Calculated properties

Cd₂SeTe [P4̄m2, tetragonal] by PBEsol (remark: without LO-TO splitting) → highest optical phonon frequency at Γ 170 1/cm
hafnium titanium nitride (Hf₅TiN₆) [P4/mmm, tetragonal] by HSE06 → theoretical VBM–CBM gap 0.00 eV
hafnium zirconium titanium nitride (Hf₂ZrTi₃N₆) [Cm, monoclinic], +2% biaxial strain in the (001) plane by PBEsol → distance from titanium to the furthest atom in its first coordination sphere 2.373 Å, lattice strain Δd/d_0 of the (001) planes -1.343 %
ilmenite-type MnSnO3 [R-3], +3% biaxial strain in the (0001) plane by rigid-ion Morse (force field) → energy relative to the unstrained structure 20.16 meV/atom, average in-plane stress (σ_xx + σ_yy)/2 (tensile > 0) 8.579 GPa
BiSbTe3 [Cm] by PBE+D3(BJ) → mean atomic volume 32.6 Å³/atom
HfSnN2F2 [P-4m2] by PBEsol → theoretical VBM–CBM gap 1.57 eV
F₂HP [P2₁2₁2₁, orthorhombic], at 6 GPa by LDA → theoretical VBM–CBM gap 2.13 eV
GeS₂Sn [Pmn2₁, orthorhombic] by TPSS → theoretical minimum direct band gap 1.286 eV
wurtzite AlN [P63mc], +2.4% biaxial strain in the (0001) plane by PBEsol → lattice strain Δd/d_0 of the (0001) planes -1.567 %
lithium calcium cadmium germanide (Li₄CaCdGe₂) [R3̄m, rhombohedral] by r2SCAN+rVV10 → electronic density of states near the Fermi level (within about 0.2 eV) 0.208 states/eV per atom
barium strontium zirconium oxide (Ba₂SrZr₃O₉) [Cmmm, orthorhombic] by MACE-MPA-0+D3(BJ) (machine-learned potential) → mean atomic volume 15.0 Å³/atom
gallium scandium nitride (GaScN₂) [P6̄m2, hexagonal] by PBEsol → mean atomic volume 12.1 Å³/atom
yttrium scandium indium nitride (Y₂Sc₃In₂N₇) [R3m, rhombohedral] by PBEsol → ΔE_f -1.35 eV/atom
Pb₈STe₇ [Pmmm, orthorhombic] by HSE06 → theoretical minimum direct band gap 0.848 eV
GaBNSb [P-6m2] by PBEsol → theoretical VBM–CBM gap 0.00 eV
B₇InN₈ [Cmm2, orthorhombic] by rev-vdW-DF2 → distance from indium to the furthest atom in its first coordination sphere 1.890 Å
Pb₂SSe, two-dimensional structure by LAK (remark: doubtful) → E_vac − E_CBM 2.58 eV
palladium nickel silicide (PdNiSi₂) [Pmn2₁, orthorhombic], +1% biaxial strain in the (010) plane by PBE → mean atomic volume 14.0 Å³/atom
B2O3 [R-3c], +3% biaxial strain in the (0001) plane, other dimensions held by rev-vdW-DF2 → energy relative to the unstrained structure 16.94 meV/atom, average in-plane stress (σ_xx + σ_yy)/2 (tensile > 0) 8.932 GPa
rocksalt SYb [Fm3̄m, cubic] by SevenNet-0 (machine-learned potential) → mean atomic volume 22.8 Å³/atom; vs measured: volume = 22.87 Å³/atom (diffraction)
Sr2HfMnO6 [I4/m] by PBEsol → ρ 6.880 g/cc, average nearest-neighbor distance 2.059 Å, a-axis lattice constant 5.549 Å, c 7.912 Å, shortest distance between manganese and a neighbouring atom 1.897 Å
HfS₂Sb₂Sr [P4mm, tetragonal] by PBE → mean atomic volume 24.7 Å³/atom
cesium lithium lead chloride (CsLiPb₂Cl₆) [P4/mmm, tetragonal], at 6 GPa by PBE → a-axis lattice constant 5.244 Å, c 10.90 Å, ρ 4.248 g/cc, average nearest-neighbor distance 2.856 Å, shortest center-to-vertex distance in the Pb coordination polyhedron 2.654 Å, distance from lead to the furthest atom in its first coordination sphere 2.797 Å
barium strontium manganese oxide (BaSrMn₂O₆) [P6̄m2, hexagonal], spins ferromagnetic by LDA+U → magnetic moment per atom 0.60 μB/atom